First-principles data

[DFT (PBEsol)] HfO4Zr in Pc, (001) in-plane biaxial strain of -1.6%: lattice constant a = 4.975 Å, lattice constant b = 4.953 Å, lattice constant c = 5.302 Å, density = 8.483 g/cm³, mean distance to the nearest neighbour = 2.048 Å, shortest distance from Zr to its first shell of neighbours = 2.018 Å
[DFT-LDA] Rb2Te in P63/mmc, at 4.5 GPa: lattice constant a = 5.646 Å, lattice constant c = 6.996 Å, density = 5.134 g/cm³, mean distance to the nearest neighbour = 3.339 Å, shortest distance from Te to its first shell of neighbours = 3.260 Å, longest distance from Te to its first shell of neighbours = 3.699 Å [measured: Rb2Te (phase not stated) at ambient pressure: density 3.62 g/cm³ (pycnometric)]
[DFT (PBE)] HfZrN2 in C2/m: lattice constant a = 12.25 Å, lattice constant b = 3.176 Å, lattice constant c = 5.503 Å, density = 10.34 g/cm³, mean distance to the nearest neighbour = 2.278 Å, β of the conventional cell = 116.7 °
[DFT-LDA] P2SnZn in Fdd2, ordered I-4 structure: lattice constant a = 7.891 Å, lattice constant b = 7.892 Å, lattice constant c = 11.19 Å, density = 4.688 g/cm³, mean distance to the nearest neighbour = 2.380 Å [measured: P2SnZn (chalcopyrite, I-42d): density 4.527 g/cm³ (X-ray)]
[DFT (PBEsol)] Cd5HgSe6 in Cm, uniaxial [100] strain of -1.2%: lattice constant a = 15.75 Å, lattice constant b = 4.333 Å, lattice constant c = 10.32 Å, density = 6.048 g/cm³, mean distance to the nearest neighbour = 2.636 Å, shortest distance from Se to its first shell of neighbours = 2.632 Å
[DFT-LDA] BaSrHf2O6 in Amm2, +1% biaxial strain in the (001) plane: lattice constant a = 8.261 Å, lattice constant b = 5.842 Å, lattice constant c = 5.744 Å, density = 8.122 g/cm³, mean distance to the nearest neighbour = 2.214 Å, shortest distance from Sr to its first shell of neighbours = 2.865 Å
[DFT (PBE)] rhombohedral LaGaO3 in R-3c: lattice constant a = 5.600 Å, lattice constant c = 13.46 Å, density = 6.992 g/cm³, mean distance to the nearest neighbour = 2.087 Å, shortest distance from O to its first shell of neighbours = 2.006 Å, longest distance from O to its first shell of neighbours = 2.006 Å [measured: a = 5.579, c = 13.54 Å (high-temperature, LaAlO3 type, high-temperature phase, hexagonal axes); LaGaO3 (perovskite, Pnma): density 7.208 g/cm³ (from unit-cell volume)]
[DFT (PBE)] Au2NiO4 in I41/a: lattice constant a = 5.551 Å, lattice constant c = 11.14 Å, density = 10.00 g/cm³, mean distance to the nearest neighbour = 1.933 Å, shortest distance from O to its first shell of neighbours = 1.880 Å, longest distance from O to its first shell of neighbours = 2.078 Å
[DFT (PBEsol)] CoHf3Hg2Y3 in Amm2, uniaxial [010] strain of -2.4%: lattice constant a = 3.502 Å, lattice constant b = 13.89 Å, lattice constant c = 8.324 Å, density = 10.35 g/cm³, mean distance to the nearest neighbour = 2.812 Å, shortest distance from Co to its first shell of neighbours = 2.499 Å
[DFT (PBE)] Cu2InO4Sc in P-3m1, uniaxial [1-100] strain of -1%: lattice constant a = 3.279 Å, lattice constant c = 11.61 Å, density = 5.355 g/cm³, mean distance to the nearest neighbour = 1.925 Å, shortest distance from Sc to its first shell of neighbours = 2.140 Å, longest distance from Sc to its first shell of neighbours = 2.152 Å
[DFT (PBEsol)] FeLaNaO6Ta in F-43m, under 9 GPa (remark: doubtful): lattice constant a = 7.589 Å, density = 7.518 g/cm³, mean distance to the nearest neighbour = 2.027 Å, shortest distance from Na to its first shell of neighbours = 2.683 Å, longest distance from Na to its first shell of neighbours = 2.683 Å, change in volume = -9.288 %
[DFT-LDA] N2SrZr in R-3m, (0001) in-plane biaxial strain of -2.4%: lattice constant a = 3.237 Å, lattice constant c = 17.68 Å, density = 6.423 g/cm³, mean distance to the nearest neighbour = 2.302 Å, shortest distance from N to its first shell of neighbours = 2.214 Å, longest distance from N to its first shell of neighbours = 2.214 Å [measured: unstrained N2SrZr (R-3m): a = 3.373, c = 17.676 Å (powder X-ray diffraction)]
[DFT (PBEsol)] HfZr2TiO8 in C222, +2.4% biaxial strain in the (001) plane: lattice constant a = 5.690 Å, lattice constant b = 10.64 Å, lattice constant c = 5.398 Å, density = 5.457 g/cm³, mean distance to the nearest neighbour = 2.012 Å, shortest distance from O to its first shell of neighbours = 1.962 Å
[rev-vdW-DF2] MoS3SeTa in P3m1, (0001) in-plane biaxial strain of +1.6%: lattice constant a = 3.331 Å, lattice constant c = 12.32 Å, density = 6.340 g/cm³, mean distance to the nearest neighbour = 2.477 Å, shortest distance from Ta to its first shell of neighbours = 2.478 Å, longest distance from Ta to its first shell of neighbours = 2.480 Å
[DFT (PBEsol)] NaCu3O2 in R-3m, at 5 GPa: lattice constant a = 5.928 Å, lattice constant c = 7.989 Å, density = 5.033 g/cm³, mean distance to the nearest neighbour = 1.850 Å, shortest distance from Na to its first shell of neighbours = 2.117 Å, longest distance from Na to its first shell of neighbours = 2.117 Å
[DFT (PBE)] YRe2SiC in Cmcm, at 4 GPa: lattice constant a = 3.913 Å, lattice constant b = 10.85 Å, lattice constant c = 7.241 Å, density = 10.84 g/cm³, mean distance to the nearest neighbour = 2.194 Å, shortest distance from Y to its first shell of neighbours = 2.705 Å
[DFT (PBEsol)] AuCuSn2 in Imm2: lattice constant a = 4.272 Å, lattice constant b = 10.49 Å, lattice constant c = 7.300 Å, density = 10.11 g/cm³, mean distance to the nearest neighbour = 2.641 Å, shortest distance from Cu to its first shell of neighbours = 2.473 Å
[DFT (PBE)] In2O6PbZn in P-6m2: lattice constant a = 3.657 Å, lattice constant c = 11.86 Å, density = 7.232 g/cm³, mean distance to the nearest neighbour = 2.097 Å
[DFT (PBE)] FeNiP6 in C2/m: lattice constant a = 10.97 Å, lattice constant b = 7.764 Å, lattice constant c = 7.753 Å, β of the conventional cell = 134.9 °
[DFT (PBEsol)] CdMg4O6Zn in P2/m, under 12 GPa: lattice constant a = 5.169 Å, lattice constant b = 2.976 Å, lattice constant c = 7.354 Å, density = 5.446 g/cm³, mean distance to the nearest neighbour = 2.071 Å, shortest distance from Zn to its first shell of neighbours = 2.140 Å
[PBE+U] Hg2O9V2Zn2 in P-3c1: lattice constant a = 5.608 Å, lattice constant c = 14.84 Å
[DFT (PBEsol)] Cu2S3Sc2Se in C2: lattice constant a = 12.49 Å, lattice constant b = 5.515 Å, lattice constant c = 5.357 Å, density = 3.870 g/cm³, mean distance to the nearest neighbour = 2.339 Å, β of the conventional cell = 114.2 °
[DFT (PBEsol)] MoCrAl in I4mm: lattice constant a = 3.067 Å, lattice constant c = 8.797 Å, density = 7.021 g/cm³, mean distance to the nearest neighbour = 2.545 Å
[DFT (PBE)] BiS3Sb, 2D sheet: lattice constant a = 3.992 Å, mean distance to the nearest neighbour = 2.758 Å, height between the outermost atoms = 6.581 Å, shortest distance from Sb to its first shell of neighbours = 2.693 Å, longest distance from Sb to its first shell of neighbours = 2.924 Å
[DFT (PBEsol)] hexagonal B2Ti, (11-20) in-plane biaxial strain of -3%: lattice constant a = 2.958 Å, lattice constant c = 3.091 Å, density = 4.836 g/cm³, mean distance to the nearest neighbour = 1.895 Å, shortest distance from Ti to its first shell of neighbours = 2.287 Å, longest distance from Ti to its first shell of neighbours = 2.330 Å [measured: unstrained B2Ti (hexagonal, P6/mmm): a = 3.03, c = 3.229 Å; unstrained B2Ti (hexagonal, hP3, P6/mmm): density 4.5 g/cm³]
[r2SCAN meta-GGA] BaCsI3 in Pnma, uniaxial [001] strain of -0.75%: lattice constant a = 9.345 Å, lattice constant b = 5.348 Å, lattice constant c = 20.26 Å, density = 4.270 g/cm³, mean distance to the nearest neighbour = 3.537 Å, shortest distance from Ba to its first shell of neighbours = 3.418 Å [measured: BaCsI3 (phase not stated): density 4.8 g/cm³ (single crystal, Eu-doped)]
[DFT (PBEsol)] Ba2TiSnO6 in P4/mmm, +1% biaxial strain in the (001) plane: lattice constant a = 4.108 Å, lattice constant c = 8.046 Å, density = 6.570 g/cm³, mean distance to the nearest neighbour = 2.174 Å, shortest distance from Ti to its first shell of neighbours = 1.935 Å, longest distance from Ti to its first shell of neighbours = 2.054 Å
[DFT (PBEsol)] O6Pb2ScTa in Amm2: lattice constant a = 8.086 Å, lattice constant b = 5.762 Å, lattice constant c = 5.839 Å, density = 8.989 g/cm³, mean distance to the nearest neighbour = 2.040 Å, shortest distance from Sc to its first shell of neighbours = 2.001 Å
[DFT (PBEsol)] CoIrRu in P3m1: lattice constant a = 2.642 Å, lattice constant c = 6.326 Å, density = 15.29 g/cm³, mean distance to the nearest neighbour = 2.555 Å, shortest distance from Co to its first shell of neighbours = 2.536 Å, longest distance from Co to its first shell of neighbours = 2.642 Å
[PBE+D3(BJ)] SnSSe in P-3m1: lattice constant a = 3.749 Å, lattice constant c = 11.79 Å, density = 5.319 g/cm³, mean distance to the nearest neighbour = 2.653 Å [measured: a = 3.716 Å (CdI2 type (C6))]
[DFT (PBE)] Bi2SSb2Te5, 2D sheet: lattice constant a = 4.315 Å, lattice constant b = 7.471 Å, mean distance to the nearest neighbour = 2.951 Å, height between the outermost atoms = 7.593 Å
[DFT (PBEsol)] BiNaS2 in R-3m, under 4.5 GPa: lattice constant a = 3.929 Å, lattice constant c = 19.32 Å, density = 5.710 g/cm³, mean distance to the nearest neighbour = 2.780 Å, shortest distance from S to its first shell of neighbours = 2.779 Å, longest distance from S to its first shell of neighbours = 2.785 Å